ordered Ge0.5Si0.5O2 [Cmmm, orthorhombic], (1 0 0) face, 15.3 Å thin film | r2SCAN | calculated minimum direct band gap: 3.662 eV
ordered Si1.5Ge0.5C [C2221, orthorhombic], (1 1 0) face, 4.5 Å thin film | HSE03 (remark: doubtful: the gap is so narrow that the bands may be crossed or inverted) | calculated minimum direct band gap: 0.265 eV
arsenic(III) selenide [P21/c, monoclinic], 2D form, 1 ML | HSE06 | calculated minimum direct band gap: 2.480 eV; vs expt.: bulk As2Se3 (phase not stated): smallest direct gap 2.0 eV (single crystal, 300 K, optical absorption)
Ag3AuS2 [R32, rhombohedral], (0001) face, 11.0 Å thin film | HSE06@PBE | calculated minimum direct band gap: 1.792 eV
RbLaO2 [R-3m, rhombohedral] | HSE06@PBE | calculated minimum direct band gap: 5.047 eV
zinc telluride | PBEsol | calculated minimum direct band gap: 0.993 eV; vs expt.: band gap 2.26 eV (298 K)
InScO3 [C2/m, monoclinic], (0 0 1) face, 19.7 Å thin film | PBE | calculated minimum direct band gap: 2.918 eV
orthorhombic germanium(II) sulfide [Pnma, orthorhombic] | PBE0@PBE | calculated minimum direct band gap: 2.411 eV; vs expt.: smallest direct gap 1.6 eV (single crystal, room-temperature absorption)
ordered Sb2Se1.5Te1.5 [Pmn21, orthorhombic] | HSE06@PBE | calculated minimum direct band gap: 0.740 eV
tin(II) oxide [Pmn21, orthorhombic], 2D form, 4 monolayers | LDA | calculated minimum direct band gap: 2.031 eV; vs expt.: bulk SnO (P4/nmm): smallest direct gap 2.5 eV
Bi2InSbTe3Se3 [Cm, monoclinic] | r²SCAN+rVV10 | calculated minimum direct band gap: 0.458 eV
Al2AsSb [P3m1], (11-20) surface, 10.4 Å film | r2SCAN | calculated minimum direct band gap: 1.643 eV
monoclinic zinc tungsten oxide, (0 0 1) face, 10.0 Å thin film | PBE | calculated minimum direct band gap: 3.489 eV
yttrium monoaluminate, thin film exposing the (11-20) face, slab thickness of about 11 Å | revPBE | calculated minimum direct band gap: 4.106 eV
monoclinic Ga2S3 [Cc], (010) surface, 9.8 Å film | PBE+D3(BJ) | calculated minimum direct band gap: 1.883 eV; vs expt.: bulk Ga2S3 (Cc): band gap 2.8 eV
α-cristobalite-like carbon dioxide, (1 0 0) face, 6.1 Å thin film | HSE06@PBE | calculated minimum direct band gap: 7.277 eV
PbSb2Te4 [R-3m, rhombohedral], 2D form, 1 ML | LDA | calculated minimum direct band gap: 1.036 eV
NbVO5 [Cm, monoclinic], (0 1 0) face, 7.5 Å thin film | SCAN | calculated minimum direct band gap: 2.356 eV
Ga5P2As2Sb [I-4m2], (100) surface, 8.0 Å film | PBE | calculated minimum direct band gap: 0.730 eV
InGaAlP3 [Imm2], (010) surface, 9.9 Å film | HSE06@PBE | calculated minimum direct band gap: 2.131 eV
h-MgO [P63/mmc] | HSE06 | calculated minimum direct band gap: 4.869 eV; vs expt.: MgO (rock salt, Fm-3m): band gap 7.83 eV
YScN2 [P4/mmm], (110) surface, 11.8 Å film | PBE (remark: doubtful: the gap is so narrow that the bands may be crossed or inverted) | calculated minimum direct band gap: 0.092 eV
GeSb2Se2Te2 [R3m, rhombohedral] | r²SCAN+rVV10 | calculated minimum direct band gap: 0.444 eV
CsKSnCl6 [F-43m, cubic] | HSE06@PBE | calculated minimum direct band gap: 3.836 eV
monoclinic hafnium dioxide | HSE06@PBE | calculated minimum direct band gap: 5.949 eV; vs expt.: smallest direct gap 5.61 eV (monoclinic, powder, 300 K, diffuse reflectance)
GeSiN2O [P21, monoclinic] | HSE06@PBE | calculated minimum direct band gap: 5.401 eV
hafnium(IV) silicate [Cmmm, orthorhombic], (0 1 0) face, 13.1 Å thin film | HSE06@PBE | calculated minimum direct band gap: 3.492 eV
sodium tetrathioarsenate [P-421c, tetragonal], (0 0 1) face, 10.8 Å thin film | PBEsol | calculated minimum direct band gap: 1.790 eV
WSeS [C2/m], sheet, 1 layer | PBE0@PBE | calculated minimum direct band gap: 3.002 eV; vs expt.: WSeS (alloy, P63/mmc): optical gap 1.77 eV (1 layer, micro-photoluminescence peak)
hexagonal-diamond Ge [P63/mmc], (0001) surface, 10.1 Å film, hydrogen-capped | rSCAN | calculated minimum direct band gap: 0.363 eV
SnHfO3 [R-3] | r²SCAN+rVV10 | calculated minimum direct band gap: 3.497 eV
tetragonal AISe | HSEsol | calculated minimum direct band gap: 0.815 eV; vs expt.: band gap 1.2 eV (chalcopyrite, 298 K)